{"formula": "CsCl-type ZrRu", "case": "at 4 GPa", "xc": "r²SCAN", "electrical resistivity at 300 K [micro-ohm cm]": 5.9}
{"formula": "TiTaN2", "sg": "P-6m2", "xc": "PBEsol", "electrical resistivity at 300 K [micro-ohm cm]": 21.2}
{"formula": "Cu3Au-type HfIr3", "xc": "r²SCAN", "electrical resistivity at 300 K [micro-ohm cm]": 10.8}
{"formula": "fluorite-type NbH2", "sg": "Fm-3m", "case": "-1.2% uniaxial strain along [001]", "xc": "PBEsol", "electrical resistivity at 300 K [micro-ohm cm]": 11.3}
{"formula": "hexagonal ReB2", "case": "at 4 GPa", "xc": "PBEsol", "electrical resistivity at 300 K [micro-ohm cm]": 5.5}
{"formula": "CrB-type CaSi", "xc": "PBEsol", "electrical resistivity at 300 K [micro-ohm cm]": 32.1, "experiment": "resistivity 282 μΩ cm (polycrystal, 273 K)"}
{"formula": "Rb", "sg": "Im-3m", "xc": "r²SCAN", "electrical resistivity at 300 K [micro-ohm cm]": 4.9, "experiment": "resistivity 12.5 μΩ cm (bcc, 293 K)"}
{"formula": "Au", "sg": "Fm-3m", "case": "-1% biaxial strain in the (001) plane", "xc": "r²SCAN", "electrical resistivity at 300 K [micro-ohm cm]": 2.8, "experiment": "unstrained Au (fcc, Fm-3m): resistivity 2.2 μΩ cm (300 K)"}
{"formula": "AuAlGa", "sg": "F-43m", "case": "1 + 1 superlattice", "xc": "PBEsol", "remark": "doubtful", "electrical resistivity at 300 K [micro-ohm cm]": 7.3}
{"formula": "ScRu", "sg": "Pm-3m", "case": "on the lattice of TiRu", "xc": "PBEsol", "electrical resistivity at 300 K [micro-ohm cm]": 5.1}
{"formula": "RuRhAl2", "sg": "P4/mmm", "xc": "PBEsol", "electrical resistivity at 300 K [micro-ohm cm]": 4.7}
{"formula": "rock-salt ZrC", "sg": "Fm-3m", "xc": "PBEsol", "electrical resistivity at 300 K [micro-ohm cm]": 16.1, "experiment": "resistivity 70 μΩ cm (298 K)"}